NbLaO4 (I41/amd) / DFT (r2SCAN) / cell volume per atom 16.5 Å3/atom [observed: NbLaO4 (C2/c): volume 13.95 Å³/atom (diffraction)]
Hf5CN4 (I4/m) / DFT (r2SCAN) / cell volume per atom 11.8 Å3/atom
MoTi3N5 (Cm) / DFT (r2SCAN) / cell volume per atom 10.2 Å3/atom
PtIrRh (Pmmn) / DFT (r2SCAN) / cell volume per atom 14.4 Å3/atom
ZrHf3Sc2C3N3 (Pmma) / DFT (r2SCAN) / cell volume per atom 12.1 Å3/atom
AlBe3CuO5 (P3m1) / DFT (r2SCAN) / cell volume per atom 8.0 Å3/atom
Bi2LaKO5 (Pnma) / DFT (r2SCAN) / cell volume per atom 19.0 Å3/atom
DyICl2 (C2/m) / r²SCAN+rVV10 / cell volume per atom 34.1 Å3/atom
ordered SbTe0.5Se1.5 (P21/m) / r²SCAN+rVV10 / cell volume per atom 29.2 Å3/atom
Al7LiO2N6 (P2/m) / DFT (PBEsol) / cell volume per atom 10.4 Å3/atom
ordered In0.2Al0.8N (I-4) / hybrid DFT (HSE06) / cell volume per atom 11.2 Å3/atom
InTaO3 (C2/c), no spin / DFT (r2SCAN) / cell volume per atom 14.9 Å3/atom
Ba8Ta16O87P16Te (R3) / DFT (r2SCAN) / cell volume per atom 14.2 Å3/atom
MoB2S4 (P3m1) / r²SCAN+rVV10 / cell volume per atom 15.6 Å3/atom
Be2CdMgS4 (P2221) / DFT (r2SCAN) / cell volume per atom 18.6 Å3/atom
Zn6IrRu (P-3m1) / DFT (r2SCAN) / cell volume per atom 13.5 Å3/atom
Cu5Sb4Te5 (Imm2) / DFT (r2SCAN) / cell volume per atom 27.9 Å3/atom
ZrSrB2S6 (R-3) / DFT (r2SCAN) / cell volume per atom 22.7 Å3/atom
NiCu2Te2 (P21/m) / DFT (r2SCAN) / cell volume per atom 18.9 Å3/atom
Zr10As11 (P-6m2) / DFT (r2SCAN) / cell volume per atom 21.1 Å3/atom
Na12Ce7O21 (P1) / DFT (r2SCAN) / cell volume per atom 14.4 Å3/atom
NaMgSbO4 (I-42d) / DFT (r2SCAN) / cell volume per atom 12.1 Å3/atom
Th3La5Ge6 (Amm2) / DFT (r2SCAN) / cell volume per atom 27.7 Å3/atom
Al16InCu8Ag7S32 (Cm) / r²SCANh / cell volume per atom 19.9 Å3/atom
MgBaPF (P4/nmm) / hybrid DFT (HSE06) / cell volume per atom 22.2 Å3/atom
SnOsTaHf (P4/nmm) / DFT (r2SCAN) / cell volume per atom 19.5 Å3/atom
ScNbGa (P4/nmm) / DFT (r2SCAN) / cell volume per atom 19.4 Å3/atom
kagome-staircase V2Ni3O8 / r²SCAN+U / cell volume per atom 10.7 Å3/atom [observed: volume 10.74 Å³/atom (diffraction)]
Ta2CN (P63/mmc) / DFT (r2SCAN) / cell volume per atom 10.9 Å3/atom
beta-Ca3N2 / DFT (r2SCAN) / cell volume per atom 18.1 Å3/atom
MoTeO6 (P21/c) / r²SCAN+U / cell volume per atom 12.1 Å3/atom
K2NiF4-type SnBa2O4 / DFT (r2SCAN) / cell volume per atom 16.5 Å3/atom [observed: volume 16.17 Å³/atom (diffraction)]